Simulation summary

InSbTe3 (Immm), pressurized to 4 GPa | MACE-MPA-0 (machine-learned potential) | volume 29 Å³/atom
cubic BaMoO3 | WC | lowest optical phonon at the zone centre (negative if imaginary) 147.5 cm⁻¹
Hf2SSe2Te (P3m1), at 1.5 GPa | rev-vdW-DF2 | volume 24 Å³/atom
hexagonal tungsten(VI) oxide (P6/mmm), uniaxial [11-20] strain of +1% | GLLB-SC (remark: doubtful) | hole mass (harmonic mean over directions) 2.181 m_e
BST50 (R3m) | PBE (remark: doubtful: it includes the strain energy of another functional's geometry) | formation energy -3.1 eV/atom
Ga3AlN2P2 (P3m1), +1% biaxial strain in the (11-20) plane | PBEsol | volume 16 Å³/atom
silver subfluoride (Ag2F) | PBEsol | volume 14 Å³/atom; vs experiment: volume 14.56 Å³/atom (diffraction)
L12 Pt3Ag (Pm-3m), +0.5% biaxial strain in the (110) plane | EAM (force field) | volume 15 Å³/atom; vs experiment: unstrained Pt3Ag (Pm-3m): volume 14.83 Å³/atom (diffraction)
bismuth niobium bromide BiNbBr8 (C2/m), ε_biax = -0.75% in the (001) plane | PBE+D3(BJ) | volume 32 Å³/atom
HZO (P-4m2), uniaxial [110] strain of +2% | HSE06@PBE | calculated band gap 6.1 eV
intermetallic Ag3Pt (Pm-3m), +2.25% biaxial strain parallel to (001), zero out-of-plane strain | MS2 | density of states within about 0.2 eV of the Fermi level 0.290 states/eV per atom | mean Fermi velocity 8.442 10⁵ m/s
Zr2Se3S, ultrathin sheet | PBE | ionization energy 5.6 eV
scandium yttrium aluminum nitride Sc3Y2Al3N8 (Cm), ε_biax = -1.6% in the (010) plane | r²SCAN | longest distance from N to its first shell of neighbours 2.363 Å | strain normal to the (010) plane 1.215 %
cubic scandium nitride | LDA | shear modulus (Hill average) 171.4 GPa | Young's modulus (Hill average) 408.0 GPa | elastic constant C11 442.5 GPa | elastic constant C12 107.9 GPa | elastic constant C44 174.2 GPa | Poisson's ratio (Hill average) 0.190
titanium dioxide(B), ε_biax = +2.4% in the (010) plane | optB88-vdW | calculated band gap 2.7 eV; vs experiment: TiO2 (TiO2 (B), C2/m): band gap 3.0 eV (n-type)
HgSnN2 (R3m), +2.4% uniaxial strain along [11-20], other dimensions held | PBEsol | mean distance to the nearest neighbour 2.117 Å | shortest distance from N to its first shell of neighbours 2.034 Å | longest distance from N to its first shell of neighbours 2.404 Å